Computed values

We ran HSE06 on a 2D form of InGaS2 (on the lattice of InGaSe2) and found that its calculated direct band gap is 1.962 eV. We ran HSE06 on wurtzite InAs (P63mc) and found that its calculated direct band gap is 0.287 eV. As measured, InAs (wurtzite, P63mc) has a band gap of 0.44 eV (nanostructure, 300 K, polarized photocurrent spectroscopy).